First-principles data

DFT (PBEsol) run on MgNiZn [No. 74], pressure: 6 GPa finished: volume per atom = 13.4 Å³ per atom
DFT-LDA run on SrTiO3 [R3m], +0.75% biaxial strain in the (11-20) plane finished: volume per atom = 11.6 Å³ per atom [experimental value: unstrained SrTiO3 (Pm-3m): volume 11.91 Å³/atom (diffraction)]
PET-OMat-S (machine-learned potential) run on NaAgClBr [R3m], +1.5% biaxial strain in the (0001) plane, other dimensions held finished: E_strain = 2.070 meV/atom, mean in-plane stress σ∥ (positive = tensile) = 0.868 GPa
DFT-LDA run on ScGa2N3 [No. 156] finished: formation enthalpy = -1.15 eV atom⁻¹